1. TaSTe in P-6m2: r²SCAN+D3(BJ) density of states within about 0.2 eV of the Fermi energy 1.009 states/eV per atom
2. bcc cobalt metal: WC+SOC density of states within about 0.2 eV of the Fermi energy 1.512 states/eV per atom, ⟨vF⟩ 3.156 10⁵ m/s, maximum local spin moment 1.809 μ_B; vs expt.: Co (Im-3m): ordered moment = 1.7 μB (film, for Co)
3. alpha-tungsten hemicarbide in P-3m1, #164, under biaxial strain of -1.6% in the (0001) plane: r2SCAN density of states within about 0.2 eV of the Fermi energy 0.476 states/eV per atom, ⟨vF⟩ 7.290 10⁵ m/s, E(ε) − E(0) 8.165 meV per atom, avg. in-plane stress (+ = tension) -6.508 GPa
4. Co3Cu3Sn2 in R3m, #160: PW91 density of states within about 0.2 eV of the Fermi energy 0.940 states/eV per atom, electron spin polarization in an energy window around EF -56.96 %, maximum local spin moment 1.345 μ_B
5. CrNiTe2 in P-3m1, #164, uniaxial strain ε = +3% along [11-20]: r2SCAN (remark: doubtful) density of states within about 0.2 eV of the Fermi energy 0.483 states/eV per atom, ⟨vF⟩ 4.034 10⁵ m/s, electron spin polarization in an energy window around EF 44.04 %, maximum local spin moment 3.036 μ_B
6. CoNi2Si6 in P-3m1, #164: LDA density of states within about 0.2 eV of the Fermi energy 0.180 states/eV per atom
7. Sr2HfRuO6 in I4/m, #87: AM05 density of states within about 0.2 eV of the Fermi energy 0.290 states/eV per atom, electron spin polarization in an energy window around EF -90.89 %, maximum local spin moment 1.057 μ_B
8. LiCaAuAl in F-43m, #216: PBEsol density of states within about 0.2 eV of the Fermi energy 0.470 states/eV per atom, ⟨vF⟩ 5.239 10⁵ m/s
9. NbVSe5 in Cm, #8: r2SCAN density of states within about 0.2 eV of the Fermi energy 0.291 states/eV per atom, electron spin polarization in an energy window around EF 23.31 %, maximum local spin moment 1.207 μ_B
10. Ag2InSbO5 in P4mm, #99: r2SCAN density of states within about 0.2 eV of the Fermi energy 0.481 states/eV per atom
11. Mg3Cd in Pm-3m, +2.4% uniaxial strain along [001], other dimensions held: SCAN density of states within about 0.2 eV of the Fermi energy 0.395 states/eV per atom, ⟨vF⟩ 10.54 10⁵ m/s
12. RuAg in P-6m2, #187: r2SCAN density of states within about 0.2 eV of the Fermi energy 0.664 states/eV per atom, electron spin polarization in an energy window around EF -25.44 %
13. CoIr2NiSi4 in Pm, #6, under biaxial strain of -1.5% in the (001) plane: PBEsol density of states within about 0.2 eV of the Fermi energy 0.297 states/eV per atom
14. TiTaO4 in Cmmm: PBEsol+U density of states within about 0.2 eV of the Fermi energy 0.440 states/eV per atom, electron spin polarization in an energy window around EF 62.15 %, maximum local spin moment 0.452 μ_B
15. ordered MoS0.25Se0.25Te1.5, nanosheet, +3% equibiaxial in-plane strain: PBEsol density of states within about 0.2 eV of the Fermi energy 0.301 states/eV per atom, E(ε) − E(0) 19.65 meV per atom, average in-plane stress (tensile positive) 5.862 N/m
16. ZrTaSi2 in P2_1/m, #11, uniaxial strain ε = -2.4% along [001]: MS2 density of states within about 0.2 eV of the Fermi energy 0.443 states/eV per atom
17. PtNiSi2 in Pmn21, -2.4% biaxial strain in the (001) plane: LDA density of states within about 0.2 eV of the Fermi energy 0.312 states/eV per atom, avg. in-plane stress (+ = tension) -7.532 GPa
18. dihafnium nitride in P4_2/mnm, #136: r2SCAN density of states within about 0.2 eV of the Fermi energy 0.380 states/eV per atom
19. Ni2In3 in P-3m1, #164, under biaxial strain of +2% in the (0001) plane: r²SCAN+rVV10 density of states within about 0.2 eV of the Fermi energy 0.358 states/eV per atom
20. Ni3AgCuIn in P-6m2, #187, pressurized to 2.5 GPa: PW91 density of states within about 0.2 eV of the Fermi energy 0.622 states/eV per atom
21. Cu2ZnSnO4 in P-3m1, #164: LDA density of states within about 0.2 eV of the Fermi energy 0.556 states/eV per atom
22. ordered TiS0.5Se1.5, nanosheet, -0.75% in-plane uniaxial strain perpendicular to the shortest lattice vector: LDA (remark: doubtful) density of states within about 0.2 eV of the Fermi energy 0.270 states/eV per atom
23. CaCuO2 in P4/mmm, -4.5% biaxial strain in the (100) plane: PBE density of states within about 0.2 eV of the Fermi energy 0.181 states/eV per atom, ⟨vF⟩ 6.456 10⁵ m/s, E(ε) − E(0) 37.69 meV per atom, avg. in-plane stress (+ = tension) -12.11 GPa
24. Ti4C3N in R-3m: PBE density of states within about 0.2 eV of the Fermi energy 0.208 states/eV per atom